lithium calcium nickel nitride (LiCa6Ni5N6) (space group Pmmm) by r²SCAN => bulk modulus K 100 GPa
PbTiO3 (PTO) (space group R-3) by r2SCAN+rVV10 => bulk modulus K 22 GPa [experimental value: PbTiO3 (tetragonal perovskite, P4mm): bulk modulus 82.4 GPa (Birch-Murnaghan fit, K0' assumed 4.0, X-ray diffraction compression)]
lithium titanium vanadium nitride (Li2Ti3VN6) (space group C2/m) by r²SCAN => bulk modulus K 210 GPa
manganese palladium fluoride (Mn3PdF8) (space group Cmmm) by r2SCAN+U => bulk modulus K 98 GPa
MnTiO3 (space group R3c) by r2SCAN+U => bulk modulus K 171 GPa [experimental value: bulk modulus 179 GPa (powder, 300 K, X-ray diffraction in a diamond anvil cell)]
Tl3LuCd4Zn6Mn2Sc2S18 (space group R-3m) by r²SCAN => bulk modulus K 62 GPa
alpha-molybdenum diboride by r²SCAN => bulk modulus K 314 GPa [experimental value: bulk modulus 317 GPa (powder, synchrotron XRD in a diamond anvil cell to 32.1 GPa)]
inverse perovskite Ba3SiO by r2SCAN+rVV10 => bulk modulus K 43 GPa
sodium yttrium iron carbide (NaYFe2C4) (space group Amm2) by r²SCAN => bulk modulus K 85 GPa
FeMoO3 (space group R-3) by r2SCAN+U => bulk modulus K 164 GPa
ZrFeP (space group P-62m) by r²SCAN => bulk modulus K 170 GPa
tungsten manganese cobalt boride (W3MnCo4B4) (space group Pm) by r²SCAN => bulk modulus K 305 GPa